Calculated properties

Formula  Symmetry  Case  Functional  Remark  Result  measured
calcium hafnium oxide (CaHf2O5)  Cmcm, #63  N substitutional on O (NO) (next to 2 Ca and 2 Hf), 1 of 20 replaced  HSE06@PBE  -  computed maximum gap around the Fermi energy 3.348 eV; computed occupied-unoccupied gap 2.380 eV; net spin magnetisation per cell 1 μ_B; largest on-site spin moment 0.268 μ_B  -
C  Fd-3m, #227  -  HSE06@PBE  -  computed maximum gap around the Fermi energy 5.245 eV; computed occupied-unoccupied gap 5.245 eV  band gap 5.5 eV (diamond)
α-H2Mg  P42/mnm, #136  -  HSEsol  -  computed maximum gap around the Fermi energy 4.671 eV; computed occupied-unoccupied gap 4.671 eV  -
In2Al5AsSb6  P1  -  r²SCANh  -  computed maximum gap around the Fermi energy 1.523 eV; computed occupied-unoccupied gap 1.523 eV  -
W2SeTe3  P3m1  I substituting for Te (site 2 of 3), 1 in 12  rev-vdW-DF2  -  computed maximum gap around the Fermi energy 0.513 eV; computed occupied-unoccupied gap 0.000 eV  -
aluminum tantalum oxide (AlTaO4)  I41md, #109  Sn substitutional on Al (SnAl), 1 of 6 replaced  DFT (r2SCAN)  -  computed maximum gap around the Fermi energy 2.872 eV; computed occupied-unoccupied gap 0.000 eV  -
BiSbSnTe4  -  2D sheet  HSEsol  -  computed maximum gap around the Fermi energy 0.997 eV; computed occupied-unoccupied gap 0.997 eV  -
magnesium cadmium zinc oxide (MgCdZn2O4)  P3m1, #156  -  DFT (PBE)  -  computed maximum gap around the Fermi energy 0.475 eV; computed occupied-unoccupied gap 0.475 eV  -
O2Si  P1, #1  -  HSE06@PBE  -  computed maximum gap around the Fermi energy 7.394 eV; computed occupied-unoccupied gap 7.394 eV  O2Si (hexagonal, P3121): band gap 8.9 eV (direct)
Cd2ZnTe3  P3m1  -  hybrid DFT (HSE06)  -  computed maximum gap around the Fermi energy 1.636 eV; computed occupied-unoccupied gap 1.636 eV  -
2H-Se2W  -  neutral W-on-Se antisite (WSe), 24-atom supercell  B3LYP  -  computed maximum gap around the Fermi energy 0.648 eV; computed occupied-unoccupied gap 0.000 eV  undoped Se2W (P63/mmc): band gap 1.2 eV (indirect)
Ag2GaAlS4  I-4  neutral Ag-on-S antisite, 32-atom cell  DFT (PBEsol)  -  computed maximum gap around the Fermi energy 1.074 eV; computed occupied-unoccupied gap 0.000 eV  -
Sn4S7Se  R3m  -  rSCAN  -  computed maximum gap around the Fermi energy 1.221 eV; computed occupied-unoccupied gap 1.221 eV  -
Se5Te3W4  P3m1, #156  -  hybrid DFT (HSE06)  -  computed maximum gap around the Fermi energy 0.932 eV; computed occupied-unoccupied gap 0.932 eV  -
scandium magnesium oxide (Sc2MgO4)  Fd-3m, #227  neutral Mg vacancy (VMg), 28-atom supercell  hybrid DFT (HSE06)  -  computed maximum gap around the Fermi energy 3.861 eV; computed occupied-unoccupied gap 1.452 eV; net spin magnetisation per cell 2 μ_B; largest on-site spin moment 0.414 μ_B  -
GeSi3O8  Immm  -  DFT (r2SCAN)  -  computed maximum gap around the Fermi energy 4.849 eV; computed occupied-unoccupied gap 4.849 eV  -
gallium aluminum phosphide (Ga2AlP3)  I-4m2, #119  Mg substitutional on Ga (MgGa), 10% Mg-doped  DFT (PBEsol)  -  computed maximum gap around the Fermi energy 1.473 eV; computed occupied-unoccupied gap 0.000 eV  -
GeN4Si2  Pm, #6  C substitutional on N (CN) (site 3 of 8), 6.25% C-doped  HSE06@PBE  -  computed maximum gap around the Fermi energy 2.358 eV; computed occupied-unoccupied gap 1.867 eV; net spin magnetisation per cell 1 μ_B; largest on-site spin moment 0.227 μ_B  -
La2O9Si3  P63/m, #176  -  hybrid DFT (HSE06)  -  computed maximum gap around the Fermi energy 6.295 eV; computed occupied-unoccupied gap 6.295 eV  -
HfO2  P42/nmc  -  AM05  -  computed maximum gap around the Fermi energy 4.590 eV; computed occupied-unoccupied gap 4.590 eV  HfO2 (amorphous): band gap 5.7 eV (electron energy loss spectroscopy)
CuAu-ordered GaAlAs2  P-4m2  -  HSE06@PBE  -  computed maximum gap around the Fermi energy 1.924 eV; computed occupied-unoccupied gap 1.924 eV  -
rock-salt RbI  Fm-3m  -  PBE+D3(BJ)  -  computed maximum gap around the Fermi energy 3.599 eV; computed occupied-unoccupied gap 3.599 eV  band gap 6.3 eV (rock salt, mostly low-temperature values)
Mg5ZnO6  Cmmm  neutral Mg vacancy (site 1 of 3), 24-atom cell  HSEsol  -  computed maximum gap around the Fermi energy 4.188 eV; computed occupied-unoccupied gap 0.000 eV; net spin magnetisation per cell 1.999 μ_B; largest on-site spin moment 0.304 μ_B  -
HfO4Si  F-43m, #216  -  BLYP  -  computed maximum gap around the Fermi energy 4.761 eV; computed occupied-unoccupied gap 4.761 eV  HfO4Si (amorphous): band gap 6.0 eV
Ge2N4Si  P21/m, #11  O substitutional on N (ON) (site 3 of 4), 1 of 16 replaced  DFT (PBE)  -  computed maximum gap around the Fermi energy 1.871 eV; computed occupied-unoccupied gap 0.000 eV  -
AlBN2  P3m1, #156  neutral Al-on-B antisite (AlB), biaxial ε∥ = -1% on (0001), 36 atoms/cell  PBE0@PBE  doubtful  computed maximum gap around the Fermi energy 6.118 eV  -
Ge3N8Si3  Pm, #6  Sb substitutional on Ge (SbGe) (site 2 of 3), 1 of 6 replaced  DFT (r2SCAN)  -  computed maximum gap around the Fermi energy 1.634 eV; computed occupied-unoccupied gap 0.311 eV  -
magnesium mercury sulfide (MgHg4S5)  Cm, #8  Sb substitutional on Hg (SbHg) (site 1 of 4), 1 of 12 replaced  SCAN  -  computed maximum gap around the Fermi energy 0.355 eV; computed occupied-unoccupied gap 0.000 eV  -
theta-Al2O3  -  neutral O vacancy (VO) (site 2 of 3), 30-atom supercell  DFT (PBEsol)  -  computed maximum gap around the Fermi energy 3.451 eV; computed occupied-unoccupied gap 3.451 eV  undoped Al2O3 (θ, C2/m): band gap 7.4 eV
zincblende CdS  F-43m, #216  Se substitutional on S (SeS), 1 of 16 replaced  HSE06@PBE  -  computed maximum gap around the Fermi energy 1.963 eV; computed occupied-unoccupied gap 1.963 eV  undoped CdS (sphalerite, F-43m): band gap 2.42 eV (298 K)
bismuth iron aluminum oxide (Bi2FeAlO6)  R3, #146  -  DFT (PBE)  not the ground state  computed maximum gap around the Fermi energy 0.801 eV; computed occupied-unoccupied gap 0.801 eV  -
magnesium zinc oxide (Mg4ZnO5)  R-3m, #166  neutral Zn vacancy (VZn), 40-atom supercell  DFT-LDA  -  computed maximum gap around the Fermi energy 3.792 eV; computed occupied-unoccupied gap 0.000 eV  -